crystal; symmetry; case; measured; theory; remark; calculated least direct gap [eV]
alpha-BiTaO4; -; single point on the r2SCAN geometry; BiTaO4 (P-1): band gap = 2.77 eV (powder, UV-visible diffuse reflectance); r2SCAN0; -; 5.53
alpha-Ag3VO4; -; single point on the r2SCAN geometry; -; HISS; -; 3.08
half-Heusler LiCdP; -; single point on the r2SCAN geometry; band gap = 1.3 eV (half-Heusler); DD-RSH-CAM with spin-orbit coupling; -; 1.47
K2CuNbS4; Fddd, #70; structure relaxed with r2SCAN+rVV10; -; CAM-B3LYP; -; 6.00
orthorhombic LuFeO3; Pnma; -; optical gap = 2.06 eV (taking the gap as direct, at an unstated temperature, from a Tauc plot of absorbance, on a powder); optB88-vdW; -; 0.51
Ta3N5; Cmcm, #63; -; -; r2SCANh; -; 2.46
Hg3AsS4Br; P63mc; on the r2SCAN structure; -; PBE0; -; 3.27
CsDyZnTe3; Cmcm, #63; -; band gap = 2.12 eV (orthorhombic, approximate); BEEF-vdW; 4f levels left out; 1.46
Ba3P3O10Cl; Pca21; on the r2SCAN structure; -; B3LYP; -; 7.35
orthorhombic LaScO3; Pnma; on the r2SCAN structure; band gap = 6.0 eV (onset of optical conductivity); HSE06 with spin-orbit coupling; -; 5.82
CuH; P63mc; -; -; revPBE+D3; -; 1.42
hexagonal Pr2O3; -; -; -; optB86b-vdW; 4f levels left out; 4.05
BiPS4; Ibca, #73; structure relaxed with r2SCAN+rVV10; -; an optimally tuned hybrid with spin-orbit coupling; -; 2.09
orthorhombic I; -; -; band gap = 1.3 eV; r2SCAN+D3; -; 1.34
rock-salt SrO; Fm-3m; on the r2SCAN structure; smallest direct gap = 5.79 eV (at X, at an unstated temperature, by optical measurements, on a single crystal); evGW0; -; 6.02
chalcopyrite CuInSe2; I-42d; on the r2SCAN structure; band gap = 1.04 eV (chalcopyrite, single crystal, 300 K, spectroscopic ellipsometry); HISS; -; 1.16
rock-salt BaTe; Fm-3m; -; -; PBE0; -; 3.40
Na3AlF6; P21/c; -; -; PBE+D3; -; 6.98
perovskite KTaO3; -; -; smallest direct gap = 4.35 eV (single crystal, spectroscopic ellipsometry); r2SCANh; -; 4.07
Mg2GeSe4; Pnma; on the r2SCAN structure; band gap = 2.02 eV (orthorhombic, single crystal); HISS; -; 2.93
BiCdO2Cl; P21/m, #11; structure relaxed with r2SCAN+rVV10; -; HLE17; -; 3.96
wurtzite-derived Zn2PN3; -; single point on the r2SCAN geometry; -; HSE06 hybrid DFT; -; 4.97
SnNb2O6; C2/c; on the r2SCAN structure; -; CAM-B3LYP; -; 5.51
tetragonal TlInSe2; -; structure relaxed with r2SCAN+rVV10; smallest direct gap = 1.36 eV (TlSe type, single crystal, forbidden direct transition, extrapolated to zero pressure, optical absorption); B3LYP; -; 1.59